In3MnFe2O9 (indium manganese iron oxide) in Cmcm by PBE+U → magnetization M 0.00 μ_B/atom
Nd2NiO4 in I4/mmm, -1% biaxial strain in the (110) plane by PBEsol → magnetization M 0.75 μ_B/atom
EuGeSb2 in P3m1, in the unit cell of EuSiSb2 by PBEsol → magnetization M 1.92 μ_B/atom
Ir-Co compound IrCo5 in Cmmm, [100] axis strained uniaxially by -3% by LDA → magnetization M 1.11 μ_B/atom
CoNi2WO6 (cobalt nickel tungsten oxide) in R3, at 2 GPa by PBEsol+U → magnetization M 0.30 μ_B/atom
EuMn4Al8 in I4/mmm by PBE+U → magnetization M 0.00 μ_B/atom
CuAlCr4S8 (copper aluminum chromium sulfide) in F-43m by PW91 → magnetization M 0.85 μ_B/atom
Mn2SnS4 in Cmmm, +1.2% biaxial strain in the (001) plane by PBEsol → magnetization M 0.00 μ_B/atom
LaCrO3 in Pm-3m by r²SCAN (remark: not the ground state) → magnetization M 0.60 μ_B/atom
CrMoC2 (chromium molybdenum carbide) in P4/mmm, in the unit cell of CrTaC2 by PBEsol → magnetization M 0.46 μ_B/atom
MnZn3 in P4/mmm, +1.6% biaxial strain in the (001) plane, other dimensions held by PBE → magnetization M 0.00 μ_B/atom
EuOs4Sb12 (europium osmium antimonide) in Im-3 by PBE+U → magnetization M 0.39 μ_B/atom; vs experiment: saturation moment per atom 0.3529 μB (1.8 K, magnetisation)
NiO in R-3m, +3% uniaxial strain along [11-20] by LDA → magnetization M 0.00 μ_B/atom
Co-Cu compound CoCu in P3m1, under biaxial strain of -0.5% in the (0001) plane by PBE → magnetization M 0.80 μ_B/atom
HfMoTi2O8 (hafnium molybdenum titanium oxide) in Cmmm by PBE → magnetization M 0.16 μ_B/atom
triiron aluminide in Fm-3m, at 12 GPa by PBEsol → magnetization M 1.41 μ_B/atom; vs experiment: Fe3Al (Fm-3m) at ambient pressure: saturation moment per atom 1.3 μB
Na2H4NiSe2O10 in P-1 by mBJ → magnetization M 0.11 μ_B/atom
tetragonal perovskite SRO in I4/mcm by WC → magnetization M 0.34 μ_B/atom; vs experiment: SrRuO3 (orthorhombic): saturation moment per atom 0.28 μB (low temperature)
Mn-Fe-Ni compound MnFeNi6 in P4/mmm, under biaxial strain of -3.6% in the (001) plane by PBEsol → magnetization M 1.17 μ_B/atom
Co-Pt-Cu-Ni compound CoPtCuNi in P4mm by SCAN → magnetization M 0.69 μ_B/atom
Zr2VWTe8 (zirconium vanadium tungsten telluride), two-dimensional (2D) nanosheet by HSE06 (remark: not the ground state; doubtful) → magnetization M 0.12 μ_B/atom
Co-Pb compound CoPb in Pm-3m, in the unit cell of CoSn by WC → magnetization M 0.30 μ_B/atom
Ba2CuWO6 (barium copper tungsten oxide) in Fm-3m, strained +3.6% in shear between [110] and [001] by LDA → magnetization M 0.00 μ_B/atom
FeF3 in Pm-3m, +1.6% biaxial strain in the (001) plane by PBEsol → magnetization M 1.24 μ_B/atom
MoTi2Se6 (molybdenum titanium selenide) in C2/m, in the unit cell of MoSn2Se6 by HSEsol → magnetization M 0.24 μ_B/atom
LiNi6Ag2F18 (lithium nickel silver fluoride) in P321 by r²SCAN → magnetization M 0.11 μ_B/atom
Fe-Co-Pd-Ni compound Fe5Co2PdNi2 in P4/mmm, at 6 GPa by PBE → magnetization M 1.88 μ_B/atom
RuIr2NbO8 in Cmm2, +1.6% uniaxial strain along [001], other dimensions held by PBE → magnetization M 0.06 μ_B/atom
Ni2Cu2N (nickel copper nitride) in P4/mmm, [110] axis strained uniaxially by +0.8% by PBE → magnetization M 0.08 μ_B/atom
SnCrTe3 (tin chromium telluride), two-dimensional (2D) nanosheet by PBEsol → magnetization M 0.60 μ_B/atom
VZrS2Se2 in P-3m1, under biaxial strain of +1.5% in the (0001) plane by PBE → magnetization M 0.19 μ_B/atom
Ca2LaFeO6 (calcium lanthanum iron oxide) in R-3 by PBE → magnetization M 0.30 μ_B/atom